Calculated properties

| crystal | space group | system | experiment | functional | remark | result |
|---|---|---|---|---|---|---|
| orthorhombic CdSe | Pmmn | (100)-oriented surface, 6.5 Å film | CdSe (P63mc): ionisation energy = 6.65 eV | LDA | - | ionization potential 6.0 eV |
| Co3AgAl4 | Im-3m | - | - | r2SCAN | - | computed E_g 0.0 eV |
| trigonal Cu₂NiZn₃ | P-3m1 | neutral Cu on the Zn site (Cu_Zn) (next to 7 Cu and 1 Ni), 36-atom cell, from the pure elements | - | r2SCAN-L | doubtful: it includes the strain energy of another functional's geometry | defect formation enthalpy ΔH_f 0.2 eV |
| rhombohedral Ag₂₅Ge₂ | R-3m | far pair | - | OFR2 | doubtful | electronic density of states near the Fermi level (within about 0.4 eV) 0.240 states/eV per atom |
| tetragonal Co₂PtTi | P4/mmm | - | - | MACE-MPA-0 (machine-learned potential) | - | enthalpy of formation -0.5 eV/atom |
| monoclinic AlGaS₂Se | Cm | - | - | PBEsol+D3(BJ) | doubtful: it includes the strain energy of another functional's geometry | enthalpy of formation -0.8 eV/atom |
| hexagonal Ca₃In₃Pt₂ | P-62m | (10-10)-oriented surface, 12.7 Å film | - | optB88-vdW | doubtful: it includes the strain energy of another functional's geometry | surface energy σ 1.0 J m⁻² |
| monoclinic Al₄AsGa₂P₅ | Cm | Pb substituting for Al (Pb_Al) (site 3 of 4), 1 in 12 | - | LDA | doubtful: it includes the strain energy of another functional's geometry | substitutional energy 2.5 eV |
| rock-salt PbSe | Fm-3m | Mo substituting for Pb, 1 in 16 | - | rev-vdW-DF2 | doubtful: the moment doesn't fit the electron count, so bands are partly filled on this k-mesh | total spin moment m_s of the cell 3.002 μ_B; highest spin magnetic moment among all atomic sites 2.357 μ_B |
| wurtzite MgSe | P63mc | - | MgSe (zincblende, F-43m): band gap = 4.0 eV | r2SCANh | - | computed widest DOS gap near the Fermi level E_F 3.902 eV; computed gap between the highest occupied and lowest unoccupied levels 3.902 eV |
| orthorhombic Sr₅Zn₆ | Cmmm | neutral missing Zn atom (v_Zn) (site 1 of 3), 33-atom cell | - | HSE06 | - | electronic density of states near the Fermi level (within about 0.4 eV) 0.711 states/eV per atom |
| Mo3W5Cr | Imm2 | - | - | PBEsol | - | electronic density of states near the Fermi level (within about 0.4 eV) 0.585 states/eV per atom; E_mix (ref. Mo₈Cr and W₈Cr, both I4/mmm) -5.276 meV atom⁻¹ |
| rhombohedral Cu₁₇In₂ | R-3m | - | - | PBEsol | - | electronic density of states near the Fermi level (within about 0.4 eV) 0.350 states/eV per atom |
| MnCuGa | - | (11-20) film, about 8 Å thick, with Ag for the outermost Cu | - | HSE06 | - | electronic density of states near the Fermi level (within about 0.2 eV) 0.303 states/eV per atom; spin polarisation near the Fermi level -29.01 %; highest spin magnetic moment among all atomic sites 4.153 μ_B |
| orthorhombic F₈MgSrZn₂ | Cmmm | Ga substituting for Zn (Ga_Zn), 1 in 8 | - | r2SCAN | - | unit-cell parameter a 6.639 angstrom; length of lattice vector b 6.989 angstrom; unit-cell edge length c 6.831 angstrom; doped-site bond distance d_avg, averaged over the 6 nearest neighbours 1.888 angstrom; volume change per atom 1.324 % |
| monoclinic B₂CoO₄ | C2/c | - | a = 9.346, b = 5.62, c = 4.433 Å (on the paper's own axes) | HSE06 | not the ground state | unit-cell parameter a 9.366 angstrom; length of lattice vector b 5.585 angstrom; unit-cell edge length c 4.431 angstrom; cell angle beta (conventional cell) 107.4 ° |
| rhombohedral CrCu₂S₈Ti₃ | R-3m | Sb substituting for S (Sb_S) (next to 1 Cu and 3 Ti), 1 in 16 | - | HSE06 | not the ground state; doubtful | spin polarisation near the Fermi level 40.98 %; total spin moment m_s of the cell 6.842 μ_B |
| N₅ScZr₄ | - | (110)-oriented film, about 10 Å thick ({210} on the underlying cubic axes) | - | rev-vdW-DF2 | - | work function φ 2.7 eV |
| tetragonal CoPSrZn | P4/nmm | (101)-oriented surface, 3.5 Å film | - | r2SCAN | doubtful | surface energy σ 1.0 J m⁻² |
| orthorhombic GeIr₂Pb | Pmc2₁ | - | - | r2SCAN | - | mean bond length at the Pb site for 6-fold coordination 2.733 angstrom |
| tetragonal CaLaSe₂ | P4/mmm | K substituting for La (K_La), 12.5% K | - | r2SCAN | - | unit-cell parameter a 4.277 angstrom; unit-cell edge length c 6.070 angstrom; doped-site bond distance d_avg, averaged over the 6 nearest neighbours 3.075 angstrom; volume change per atom 1.009 % |
| Y2Pt2In | P4/mbm | - | - | PBEsol | doubtful | electronic density of states near the Fermi level (within about 0.2 eV) 0.529 states/eV per atom |
| tetragonal Ag₃BaIn₄ | P4/mmm | Cs substituting for Ba (Cs_Ba), 1 in 4 | - | optPBE-vdW | - | electronic density of states near the Fermi level (within about 0.4 eV) 0.457 states/eV per atom |
| cubic H₆KRhSr | F-43m | - | - | r2SCAN+D3(BJ)-ATM | - | electron effective mass 0.59 m_e |